Simulation summary

Calculations on In2Ga4P3As3 (P3m1) with GGA-PBE yield a formation enthalpy of -0.3 eV atom⁻¹.

With SCAN, we obtain for α-CsPbI3 (Pm-3m) (remark: doubtful: it includes the strain energy of another functional's geometry) a formation enthalpy of -1.3 eV atom⁻¹. Experimentally, CsPbI3 (Pnma) has a formation enthalpy of -538.9 kJ/mol (solution calorimetry in DMSO).

With SevenNet-l3i5 (machine-learned potential), we obtain for tetragonal Co2PtAl2 (I4/mmm) a formation enthalpy of -0.6 eV atom⁻¹.

With SevenNet-l3i5 (machine-learned potential), we obtain for rhombohedral CuAgBr2 (R3m) a formation enthalpy of -0.4 eV atom⁻¹.

Calculations on tetragonal Hf2Ti2VN5 (I4/mmm) with PW91 (remark: doubtful: it includes the strain energy of another functional's geometry) yield a formation enthalpy of -1.8 eV atom⁻¹.

With r²SCAN, we obtain for L12 trinickel silicide (remark: doubtful: it includes the strain energy of another functional's geometry) a formation enthalpy of -0.4 eV atom⁻¹. As measured, Ni3Si (Pm-3m) has a formation enthalpy of -149 kJ/mol (298 K).

Calculations on hexagonal WSn2 (P6_222) with rev-vdW-DF2 (remark: doubtful: it includes the strain energy of another functional's geometry) yield a formation enthalpy of 0.7 eV atom⁻¹.

Calculations on trigonal HgBe3S3Se (P3m1) with GGA-PBE yield a formation enthalpy of -0.6 eV atom⁻¹.

With SevenNet-l3i5 (machine-learned potential), we obtain for rock-salt HfN (Fm-3m) a formation enthalpy of -1.8 eV atom⁻¹. As measured, it has a formation enthalpy of -88.2 kcal/mol (B1, 298 K).

With GGA-PBEsol, we obtain for rhombohedral Y2Sc3Al2N7 (R3m) a formation enthalpy of -1.7 eV atom⁻¹.

Calculations on Ti4GeSi (P-6m2) with r2SCAN+rVV10 (remark: doubtful: it includes the strain energy of another functional's geometry) yield a formation enthalpy of -0.7 eV atom⁻¹.

Calculations on trigonal lanthanum lutetium oxide (P3m1) with GGA-PBEsol yield a formation enthalpy of -3.5 eV atom⁻¹.

With RPBE, we obtain for tetragonal LaCu4Al8 (I4/mmm) (remark: doubtful: it includes the strain energy of another functional's geometry) a formation enthalpy of -0.3 eV atom⁻¹.

Calculations on trigonal HfSi2C3 (P3m1) with GGA-PBEsol yield a formation enthalpy of -0.1 eV atom⁻¹.

Calculations on monoclinic MgZn2SeTe2 (Cm) with DFT-LDA (remark: doubtful: it includes the strain energy of another functional's geometry) yield a formation enthalpy of -0.6 eV atom⁻¹.

With MACE-MPA-0 (machine-learned potential), we obtain for TaNbVN3 (Pm) a formation enthalpy of -1.0 eV atom⁻¹.

Calculations on monoclinic TaNb2N3 (Cm) with r²SCAN yield a formation enthalpy of -1.3 eV atom⁻¹.

With rev-vdW-DF2, we obtain for WSeTe (P-6m2) a formation enthalpy of -0.3 eV atom⁻¹.

With r2SCAN+SOC, we obtain for tetragonal Th2Sn (I4/mcm) a formation enthalpy of -0.5 eV atom⁻¹.

With PET-OMat-S (machine-learned potential), we obtain for tetragonal BaZn2B2 (I4/mmm) a formation enthalpy of 0.4 eV atom⁻¹.

Calculations on cubic SbRb3 with GGA-PBE yield a formation enthalpy of -0.3 eV atom⁻¹.

With PET-MAD-S 1.6+D3(BJ) (machine-learned potential), we obtain for orthorhombic ordered AlP0.4As0.6 (Imm2) a formation enthalpy of -0.6 eV atom⁻¹.

Calculations on tetragonal ordered Ba0.5Ca0.5HfO3 (P4/mmm) with r²SCAN (remark: doubtful: it includes the strain energy of another functional's geometry) yield a formation enthalpy of -3.7 eV atom⁻¹.

With GGA-PBEsol, we obtain for monoclinic CSi2O6 (C2) a formation enthalpy of -2.2 eV atom⁻¹.